| Crystal | Symmetry | Case | experimental value | Theory | Remark | Result |
|---|---|---|---|---|---|---|
| TiPbPBr | - | two-dimensional crystal | - | DFT-LDA | - | computed electronic band gap 0.0 eV |
| Ge2Ga2Te5 | #164 | - | - | rVV10 | without LO-TO splitting | highest Γ-point phonon frequency 163 cm^-1 |
| α-gallium nitride | - | at 4 GPa | GaN (wurtzite, P63mc) at ambient pressure: band gap = 3.44 eV (300 K) | HSE06@PBE | - | computed electronic band gap 3.4 eV |
| Sr2FeO3F | #129 | - | - | DFT (PBE) | - | maximum local spin moment 3.498 μ_B |
| GaAlAsSb | #156 | +0.8% uniaxial strain along [0001] | - | DFT (PBE) | - | lowest optical phonon frequency at Γ (imaginary shown as negative) 51.20 cm^-1 |
| iron(II) fluoride | #136 | - | volume = 12.17 Å³/atom (diffraction) | DFT (PBEsol) | - | volume per atom 12 Å³ per atom |
| Ta4InTe4Se4 | F-43m | - | - | MACE-MPA-0 (machine-learned potential) | - | E_form -0.6 eV/atom |
| skutterudite rhodium triantimonide | - | -2.4% biaxial strain in the (001) plane | unstrained RhSb3 (Im-3): volume = 24.59 Å³/atom (diffraction) | revTPSS | - | volume per atom 24 Å³ per atom |
| CdZnP2S6 | C2 | - | - | PET-OMat-S+D3(BJ) (machine-learned potential) | - | volume per atom 21 Å³ per atom |
| Ta2GeC | #156 | - | - | SevenNet-l3i5 (machine-learned potential) | - | bulk modulus 136 GPa |
| Ga3AsSb2 | Imm2 | -2.4% uniaxial strain along [100] | - | PET-OMAD-S (machine-learned potential) | - | volume per atom 26 Å³ per atom |
| Pb7S4Se3 | R3m | - | - | DFT (PBE) | - | E_form -0.6 eV/atom |
| ordered RbCl0.6Br0.4 | #71 | - | - | HSE06@PBE | - | computed electronic band gap 5.7 eV |
| nickel(II) sulfide | #225 | - | NiS (millerite, R3m): formation enthalpy = -82 kJ/mol (298.15 K) | DFT (PBEsol) | doubtful: it includes the strain energy of another functional's geometry | E_form -0.3 eV/atom |
| Cd3Zn3Se2Te4 | P3m1 | +3% uniaxial strain along [1-100] | - | SevenNet-0 (machine-learned potential) | - | volume per atom 31 Å³ per atom |
| InAlP2 | P-4m2 | +1% uniaxial strain along [001] | - | DFT (PBEsol) | - | elastic strain energy 0.471 meV/atom; uniaxial stress (tension positive) 0.680 GPa |
| ordered Zr0.5Ti0.5Si | #11 | - | - | r2SCAN+rVV10 | - | density of electronic states g(E) within roughly 0.2 eV on either side of the Fermi level 0.261 states/eV per atom |
| simple hexagonal tin | - | - | Sn (I41/amd): Young's modulus = 55 GPa (polycrystal, rolled); Sn (tetragonal, I41/amd): shear modulus = 20.4 GPa (polycrystal) | PET-OMAD-S (machine-learned potential) | - | Hill shear modulus 27.82 GPa; aggregate Young's modulus Y (VRH) 71.44 GPa; C11 108.4 GPa; C12 65.91 GPa; C13 -3.80 GPa; C33 162.8 GPa |
| Sn5ZnSe6 | #146 | - | - | DFT (PBE) | - | lowest optical phonon frequency at Γ (imaginary shown as negative) -33.89 cm^-1 |
| ordered Sc0.5In0.5N | #8 | - | - | DFT (PBE) | - | length of lattice vector a 12.62 angstrom; unit-cell parameter b 3.567 angstrom; cell parameter along the c axis 6.145 angstrom; calculated density 5.132 g/cm³; mean nearest-neighbour (NN) spacing 2.125 angstrom; lattice angle β of the conventional cell 118.5 deg |
| Ta2WMoSi8 | #35 | - | - | DFT (PBEsol) | - | E_form -0.5 eV/atom |
| HfTi2MoN4 | #156 | at 4.5 GPa | - | DFT (PBE) | - | length of lattice vector a 2.955 angstrom; cell parameter along the c axis 10.67 angstrom; calculated density 8.770 g/cm³; mean nearest-neighbour (NN) spacing 2.140 angstrom |
| half-Heusler lithium zinc phosphide | - | -2% biaxial strain in the (001) plane | - | mBJ | - | m_e* 0.34 m_e |
| LuYOsAu | #216 | - | - | DFT (PBE) | - | lowest optical phonon frequency at Γ (imaginary shown as negative) 87.67 cm^-1 |
| BaPbSn2O6 | #38 | - | - | MACE-MPA-0 (machine-learned potential) | - | volume per atom 15 Å³ per atom |
| cesium tin(IV) iodide double perovskite | - | -1% uniaxial strain along [001] | - | r2SCAN meta-GGA | - | lowest optical phonon frequency at Γ (imaginary shown as negative) 10.27 cm^-1 |
| Ga3P2As | P3m1 | +1.8% shear strain between [1-100] and [0001] | - | DFT (PBEsol) | doubtful | m_e* 0.18 m_e |
| CdPbSTe | #160 | - | - | r2SCAN meta-GGA | - | calculated density 7.311 g/cm³; mean nearest-neighbour (NN) spacing 2.918 angstrom; length of lattice vector a 4.245 angstrom; mean bond length between the Pb site and its 6 nearest neighbours 3.109 angstrom |
| CuInF4 | #12 | - | - | DFT-LDA | - | volume per atom 13 Å³ per atom |
| GeSi5C6 | #156 | - | - | GFN1-xTB (tight binding) | - | m_e* 0.64 m_e |
| Sr3P2As4Cl4 | P3m1 | - | - | rev-vdW-DF2 | - | calculated density 3.856 g/cm³; mean nearest-neighbour (NN) spacing 2.559 angstrom; length of lattice vector a 6.213 angstrom; cell parameter along the c axis 9.872 angstrom; mean first-shell distance at the Sr site 2.999 angstrom |
| indium fluoride | #221 | -3.6% biaxial strain in the (001) plane, other dimensions held | - | DFT-LDA | doubtful | m_h* (harmonic average over directions) 2.886 m_e |